| formula | space group | system | observed | method | result |
|---|---|---|---|---|---|
| O3-CoLiO2 | - | 15 GPa | CoLiO2 (R-3m) at ambient pressure: shear modulus = 80 GPa (pulse-echo ultrasound), Young's modulus = 198 GPa (pulse-echo ultrasound) | PBEsol | modulus of rigidity (Hill average) 119.2 GPa; modulus of elasticity (Hill average) 304.0 GPa; elastic stiffness c11 455.3 GPa; elastic stiffness c12 163.4 GPa; elastic stiffness c13 136.3 GPa; elastic stiffness c33 297.4 GPa |
| Mg2Si | Fm-3m | uniaxially strained by -1.5% along [001] | unstrained Mg2Si (Fm-3m): shear modulus = 47.6 GPa (Voigt average from measured stiffnesses), Poisson's ratio = 0.18; unstrained Mg2Si (antifluorite, Fm-3m): Young's modulus = 120 GPa | PBEsol | modulus of rigidity (Hill average) 45.20 GPa; modulus of elasticity (Hill average) 107.9 GPa; elastic strain energy 1.804 meV atom⁻¹; uniaxial stress σ (positive in tension) -1.663 GPa; Poisson's ratio (Hill) 0.193; longitudinal sound velocity vl (polycrystalline) 7.639 km s⁻¹ |